[r2SCAN] GeIn2Te4, neutral tellurium-on-indium antisite in a sheet, 28 atoms/cell (remark: doubtful): vacuum work function = 4.80 eV
[PBE] Ge4SiSn3 (space group No. 156), neutral vacant tin site (site 1 of 3), 32 atoms/cell: near-Fermi-level density of states (DOS, window half-width ≈ 0.4 eV) = 0.272 states/eV per atom
[LDA] L12 Ag3In (space group Pm-3m), neutral H interstitial, 32-atom cell (remark: doubtful: the k-mesh, or the interpolation on it, may be too coarse): near-Fermi-level density of states (DOS, window half-width ≈ 0.4 eV) = 0.291 states/eV per atom
[PET-MAD-S 1.6 (machine-learned potential)] Pb3SeTe2 (space group P-3m1), (11-20) surface, 4.6 Å film: surface energy per unit area = 0.22 J m⁻²
[r2SCAN] C2Mo3N4Ti3 (space group No. 156), oxygen at the nitrogen position (site 1 of 4), with 8.33% oxygen: unit-cell edge length a = 2.928 Å, c = 16.34 Å, average nearest-neighbor distance at the 6-coordinate dopant site = 2.180 Å, volume change per atom = 0.019 %
[SCAN] MoS4W, atomically thin sheet, biaxially strained in-plane by +2%: calculated largest spacing between adjacent energy levels near the Fermi level = 1.363 eV, calculated energy separation between the highest filled and lowest empty states = 1.363 eV
[r2SCAN] O4TiW (100) surface (space group No. 119), film 5.8 angstroms in thickness: near-Fermi-level density of states (DOS, window half-width ≈ 0.2 eV) = 0.296 states/eV per atom
[PBE+D3] B1 ClLi: formation enthalpy = -2.08 eV per atom; vs measured: formation enthalpy -406.78 kJ/mol
[PBEsol] cuprite Cu2O (111) surface, film 9.8 angstroms in thickness: EA = 4.29 eV; vs measured: Cu2O (cuprite, Pn-3m): electron affinity 3.2 eV
[PBE] MoO6W (space group No. 6), atomically thin sheet, 2L: electron effective mass = 0.55 m₀
[MACE-MPA-0 (machine-learned potential)] CdO2Zn (space group No. 156), neutral cadmium-on-zinc antisite (site 2 of 2), 32-atom simulation cell, with respect to the elemental phases: formation energy = 0.78 eV
[PBE] AgKLi2Nb2O12Ta2 (space group No. 146) (remark: doubtful: the cell and its end members may not have kept one structure): energy relative to the composition-weighted average of AgLiTaNbO6 and KLiTaNbO6 in their R3 forms = 6.487 meV per atom